La2MgRhO6 (P21/c): theory against experiment

### Volume
| source | value | notes |
|---|---|---|
| PET-OMat-S (machine-learned potential) | 12.58 Å³/atom | calculated |
| r²SCAN | 12.3 Å³/atom | calculated |
| GGA-PBEsol | 12.1 Å³/atom | calculated |
| GGA-PBE | 12.6 Å³/atom | calculated |
| expt. | 12.37 Å³/atom | diffraction |